DFT results

According to PET-OMat-S+D3(BJ) (machine-learned potential), ZrSnS3Se (P3m1) has an atomic volume of 22.8 Å3/atom.
According to PET-MAD-S 1.6 (machine-learned potential), orthorhombic TiMo2Co2Si3 (Cmcm) (at p = 2 GPa) has an atomic volume of 12.9 Å3/atom.
According to DFT-r2SCAN, trigonal HfSi3C4 (P3m1) (at p = 15 GPa) has an atomic volume of 10.9 Å3/atom.
According to DFT-r2SCAN, hexagonal ordered Zr0.5Ti0.5N (P-6m2) (under biaxial strain of -1.5% in the (0001) plane) has an atomic volume of 10.6 Å3/atom.
According to PET-OMAD-S (machine-learned potential), rhombohedral ScAlO3 (R32) (under biaxial strain of -1.5% in the (10-10) plane) has an atomic volume of 9.9 Å3/atom. Experiment gives unstrained ScAlO3 (Pnma) a volume of 9.30 Å³/atom (diffraction).
According to RPBE, elpasolite Cs2LiLaBr6 (Fm-3m) has an atomic volume of 40.4 Å3/atom.
According to EAM (force field), omega-Ta (P6/mmm) has an atomic volume of 17.4 Å3/atom. Experimentally, Ta (P-421m) has a volume of 18.41 Å³/atom (diffraction).
At the PET-OMat-S (machine-learned potential) level, trigonal Cr2Te3 (P-31c) shows an atomic volume of 25.3 Å3/atom. Experiment gives it a volume of 24.27 Å³/atom (diffraction).
At the DFT-r2SCAN level, tetragonal LaYAl2O6 (P4/mmm) (at p = 1.5 GPa) shows an atomic volume of 10.3 Å3/atom.
According to DFT-PBEsol, monoclinic WTiRu2O8 (P2/m) has an atomic volume of 10.6 Å3/atom.
According to DFT-r2SCAN, Zn2PH (P-6m2) (at 4 GPa) has an atomic volume of 15.2 Å3/atom.
At the EAM (force field) level, tetragonal Fe2PtNi5 (P4/mmm) (+1% [001] uniaxial strain) shows an atomic volume of 11.3 Å3/atom.
According to DFT-PBE, alpha′-Ag3In (Pm-3m) has an atomic volume of 19.0 Å3/atom. In experiments on it, the volume is 17.79 Å³/atom (diffraction).
At the DFT-PBE level, Ag6ZnIn (P4/mmm) (-0.8% uniaxial strain along [100]) shows an atomic volume of 18.0 Å3/atom.
At the PBEsol+D3 level, rhombohedral ordered Cd0.75Zn0.25S0.75Se0.25 (R3m) (under biaxial strain of +0.8% in the (10-10) plane) shows an atomic volume of 23.3 Å3/atom.
At the SevenNet-0 (machine-learned potential) level, cubic Mn3IrN (Pm-3m) (under biaxial strain of -0.5% in the (001) plane) shows an atomic volume of 11.8 Å3/atom. When unstrained Mn3IrN (Pm-3m) is measured, the volume is 11.98 Å³/atom (diffraction).
At the CHGNet 0.3.0 (machine-learned potential) level, tetragonal KBiSn2O6 (P4/mmm) shows an atomic volume of 13.8 Å3/atom.
At the rev-vdW-DF2 level, RhCu5Al2 (R-3m) shows an atomic volume of 12.8 Å3/atom.
According to PET-MAD-S 1.6 (machine-learned potential), SiC (P-6m2) has an atomic volume of 8.7 Å3/atom. In experiments on SiC (R3m), the volume is 10.34 Å³/atom (diffraction).
At the DFT-PBE level, tetragonal InPS4 (I-4) (+2% [100] uniaxial strain) shows an atomic volume of 26.4 Å3/atom. Experiment gives unstrained InPS4 (I-4) a volume of 23.87 Å³/atom (diffraction).
At the MACE-MPA-0 (machine-learned potential) level, CuPt-ordered InGaSb2 (R3m) (at 8 GPa) shows an atomic volume of 28.8 Å3/atom.
At the MACE-MPA-0 (machine-learned potential) level, tetragonal ordered PbHf0.5Ti0.5O3 (P4mm) (under biaxial strain of -0.75% in the (100) plane) shows an atomic volume of 13.8 Å3/atom.
According to DFT-r2SCAN, trigonal InAl2BP4 (P3m1) (+1.5% [0001] uniaxial strain) has an atomic volume of 19.7 Å3/atom.
According to GFN1-xTB (tight binding), willemite-II Si3N4 (I-43d) (+2.4% uniaxial strain along [001]) has an atomic volume of 10.5 Å3/atom. In experiments on unstrained Si3N4 (P63/m), the volume is 10.42 Å³/atom (diffraction).